Calculated properties

DFT-HSE06 run on Al3 Ga1 P4 in P-43m finished: computed VBM–CBM gap = 2.31 eV
DFT-r2SCAN run on Lu in P6_3/mmc, uniaxially strained by -1% along [0001] finished: phonon-limited in-plane resistivity ρab at 300 K = 68.44 μΩ cm, phonon-limited resistivity along the c axis at 300 K = 29.86 μΩ cm, e-ph coupling constant = 0.635, mean free path of electrons at 300 K = 2.401 nm; vs experimental value: unstrained Lu (P63/mmc): resistivity = 76.6 μΩ cm (in the basal plane, 295 K, handbook value), resistivity = 34.7 μΩ cm (single crystal, along c, 298 K), electron–phonon coupling constant = 0.31